According to r2SCAN+SOC, Hf4ZrCu in P4/mmm has an atomic volume of 21 Å^3/atom. According to MACE-MPA-0 (machine-learned potential), the strontium gold germanide Sr2Au3Ge in R-3m (+1.5% biaxial strain parallel to (0001)) has an atomic volume of 24 Å^3/atom. According to r2SCAN+D3(BJ), MgCd2Te3 in P-3m1 has an atomic volume of 27 Å^3/atom. At the DFT-LDA level, intermetallic Hf2Pd in I4/mmm (remark: doubtful: the cell isn't fully relaxed) shows an atomic volume of 18 Å^3/atom. In the lab, it shows a volume of 19.48 Å³/atom (diffraction). At the N12 level, the scandium gallium aluminum nitride ScGa2AlN4 in Pmm2 (under uniaxial strain of +1% in the [100] direction) shows an atomic volume of 12 Å^3/atom. According to CHGNet 0.3.0 (machine-learned potential), the zinc mercury oxide ZnHgO2 in C2/c has an atomic volume of 14 Å^3/atom. According to DFT (r2SCAN), B3 In1 Sb4 in P-4m2 has an atomic volume of 22 Å^3/atom. At the DFT (PBEsol) level, CuAlSO in P2/m shows an atomic volume of 13 Å^3/atom. According to MACE-MPA-0 (machine-learned potential), the hafnium indium nitride HfIn3N4 in Pm-3m (+1.6% biaxial strain parallel to (110)) has an atomic volume of 13 Å^3/atom. At the r2SCAN+rVV10 level, Ni5 P1 Si1 in P4/mmm shows an atomic volume of 11 Å^3/atom. At the PET-OMat-S (machine-learned potential) level, the lanthanum platinum telluride LaPtTe in P-6m2 shows an atomic volume of 26 Å^3/atom. According to DFT (PBEsol), Cd1 S3 Te2 Zn4 in R3m (+0.75% biaxial strain parallel to (11-20)) has an atomic volume of 24 Å^3/atom. According to DFT (PBEsol), intermetallic Zr3CuZn2 in P4mm has an atomic volume of 18 Å^3/atom. According to r2SCAN+SOC, Y2LuAlS6 in R3 has an atomic volume of 23 Å^3/atom. According to PET-MAD-S 1.6 (machine-learned potential), Cd3 S4 Se2 Zn3 in P3m1 has an atomic volume of 23 Å^3/atom. At the PET-OMAD-S (machine-learned potential) level, the barium oxide BaO2 in C2/m shows an atomic volume of 16 Å^3/atom. Measurements on BaO2 (I4/mmm) find a volume of 16.33 Å³/atom (diffraction). At the optPBE-vdW level, Mg2SiO4 in Fd-3m (-1.2% biaxial strain in the (001) plane) shows an atomic volume of 9 Å^3/atom. In experiments on unstrained Mg2SiO4 (Fd-3m), the volume is 9.36 Å³/atom (diffraction). According to DFT (r2SCAN), Be1 C1 N2 in I-4m2 (+1.5% biaxial strain parallel to (001)) has an atomic volume of 10 Å^3/atom. According to DFT (r2SCAN), intermetallic WRuCu2 in Ama2 has an atomic volume of 13 Å^3/atom. At the SG4 level, Co1 Ge4 Hf2 Ti1 V4 in Amm2 (at 5 gigapascals) shows an atomic volume of 15 Å^3/atom. According to DFT (PBEsol), intermetallic CuPt3 in P4/mmm has an atomic volume of 14 Å^3/atom. According to vdW-DF2, intermetallic Nb2Pd3 in Immm has an atomic volume of 17 Å^3/atom. According to DFT-LDA, the magnesium zirconium oxide MgZr3O in Pm-3m has an atomic volume of 17 Å^3/atom. At the PET-MAD-S 1.6 (machine-learned potential) level, Br5 Cs2 I1 Ti1 in I4mm (-1% biaxial strain parallel to (110)) shows an atomic volume of 36 Å^3/atom. At the hybrid DFT (HSE06) level, CsNaHgTe2 in I-4m2 shows an atomic volume of 37 Å^3/atom. According to DFT (r2SCAN), Mo2SiP in Pmn21 has an atomic volume of 15 Å^3/atom. According to DFT-LDA, intermetallic TaNi2 in P6/mmm has an atomic volume of 12 Å^3/atom. Experimentally, TaNi2 (I4/mmm) has a volume of 13.23 Å³/atom (diffraction). According to DFT (r2SCAN), intermetallic NbIrAgAl in F-43m has an atomic volume of 16 Å^3/atom. At the hybrid DFT (HSE06) level, Mg3 S2 Te4 Zn3 in P1 shows an atomic volume of 28 Å^3/atom. At the vdW-DF2 level, the titanium germanide Ti2Ge in P-62m shows an atomic volume of 17 Å^3/atom. At the DFT (r2SCAN) level, Al2 As3 B1 in I-4m2 (at 8 gigapascals) shows an atomic volume of 18 Å^3/atom. At the DFT (PBEsol) level, L10 CoPt (under uniaxial strain of -2% in the [001] direction) shows an atomic volume of 13 Å^3/atom. In the lab, unstrained CoPt (P4/mmm) shows a volume of 13.34 Å³/atom (diffraction).